DFT results

hexagonal CdSe(10-10) slab, 7.5 Å film by PBEsol => computed E_gap 1.32 eV [measured: bulk CdSe (P63mc): band gap 1.7 eV (bulk)]
SrH4O3 (Pmc21), freestanding sheet, 1 layer by HSE06@PBE => computed E_gap 6.07 eV
hcp Ni by MEAM (force field) => atomic volume 10.9 Å³ per atom [measured: Ni (Fm-3m): volume 10.94 Å³/atom (293 K, diffraction)]
ordered TiGe0.5Si1.5(100) slab (C2), 4.2 Å film by RPBE => density of states within about 0.2 eV of the Fermi energy 0.589 states/eV per atom
InGaAlSb3 (Imm2), (100) surface, 8.9 Å film by HSE06 => computed E_g (direct) 1.254 eV
TiTa2NbCo8 (P3m1) by LDA (VWN) => density of states within about 0.4 eV of the Fermi energy 1.425 states/eV per atom, spin polarization near the Fermi level -4.21 %, highest spin magnetic moment among all atomic sites 0.328 μB
TaVTe4Se4 (P2) by PET-OMat-S (machine-learned potential) => incompressibility 41 GPa
intermetallic Pd2Ni5(100) slab (C2/m), 4.0 Å film by PBEsol => workfunction 4.93 eV
intermetallic Fe3Ni2(0001) slab (R-3m), 4.1 Å film by PBE => workfunction 4.67 eV
Hf3C2N (Immm), (001) surface, 4.8 Å film by PBEsol => nearest-neighbor distance averaged over all atoms 2.237 angstrom, geometric slab thickness excluding atomic radii 3.182 angstrom, shortest interatomic distance 2.205 angstrom
SrFI (P4/nmm), sheet, 1 layer by PBE+D3(BJ) => CBM effective mass 0.38 m0
zirconium niobium nitride (Zr3NbN4) (Cmmm), C at the N position (C_N) (next to 1 Nb and 5 Zr), 1 in 16 by PBEsol => a 6.380 angstrom, length of lattice vector b 9.021 angstrom, lattice parameter c 3.198 angstrom, average bond length at the dopant site (6 nearest neighbors) 2.245 angstrom, change in cell volume per atom 0.496 %
K3TaSb2O9 (Cmmm) by HSE06@PBE => computed E_gap 2.23 eV
cobalt nickel silicide (CoNiSi4) (R-3m), (11-20) surface, 3.8 Å film by r²SCAN => nearest-neighbor distance averaged over all atoms 2.275 angstrom, geometric slab thickness excluding atomic radii 2.075 angstrom, shortest interatomic distance 2.262 angstrom
Zn2STe (R3m), (11-20) surface, 4.0 Å film by SevenNet-0 (machine-learned potential) => γ_surf 0.12 J/m^2
ordered InSe0.75S0.25 (C2/m), freestanding sheet, 2 layers by r2SCAN+D3(BJ) => CBM effective mass 0.19 m0
ordered GaP0.5Sb0.5 (R-3m) by RPBE+D3 => density of states within about 0.2 eV of the Fermi energy 0.440 states/eV per atom, ⟨v_F⟩ 9.095 10⁵ m/s
niobium rhenium silicide (NbReSi) (P-62m), (10-10) surface, 17.9 Å film by PBEsol => density of states within about 0.2 eV of the Fermi energy 0.570 states/eV per atom
Cd4HfSnO8 (P2/m) by HSE06@PBE => computed E_gap 2.22 eV
HfSi2N4 (Cc) by LDA => computed largest gap near E_F 1.756 eV, computed highest occupied to lowest unoccupied eigenvalue gap 1.756 eV
Pb3CSe (P3m1), freestanding sheet, 2 layers by rev-vdW-DF2 (remark: doubtful) => workfunction 3.78 eV
Heusler VCo2Si(110) slab, 8.0 Å film by PBE (remark: doubtful) => spin polarization near the Fermi level 43.79 %
indium gallium arsenide (InGa2As3) (Imm2) by LDA => a 4.070 angstrom, length of lattice vector b 12.21 angstrom, lattice parameter c 5.761 angstrom, mass per unit volume 5.559 g/cm3, nearest-neighbor distance averaged over all atoms 2.461 angstrom, shortest interatomic distance 2.437 angstrom
ordered Zr0.5Ti0.5N(110) slab (P4/mmm), 11.0 Å film by PBEsol => workfunction 2.48 eV
Ca6Ag6SbAsP4 (P-6) by PBEsol => computed E_gap 0.00 eV
ordered Ga0.5Al0.5N (Pmn21) by PBE => computed E_g (direct) 3.033 eV
majindeite (Mg2Mo3O8) by r²SCAN (remark: doubtful: it includes the strain energy of another functional's geometry) => E_form -2.42 eV/atom
ZrO2 (Pca21), (100) surface, 5.3 Å film by revPBE (remark: doubtful: it includes the strain energy of another functional's geometry) => γ_surf 0.91 J/m^2 [measured: ZrO2 (phase not stated): mean surface energy 0.6 J/m²]
intermetallic Pd2Au3 (C2/m) by PET-OMat-S (machine-learned potential) => minimum optical phonon frequency ω_min at the Γ point (imaginary modes negative) 72.06 1/cm
1T-HfSe2, freestanding sheet, 5 layers by PBE+D3(BJ) => computed E_gap 0.33 eV [measured: bulk HfSe2 (P-3m1): band gap 1.13 eV]
phi-AgIn2(101) slab, 6.7 Å film by PET-MAD-S 1.6 (machine-learned potential) => γ_surf 0.58 J/m^2
indium aluminum antimonide (In2AlSb3) (I-4m2), (100) surface, 4.6 Å film by PBEsol+D3(BJ) => electron affinity χ 3.64 eV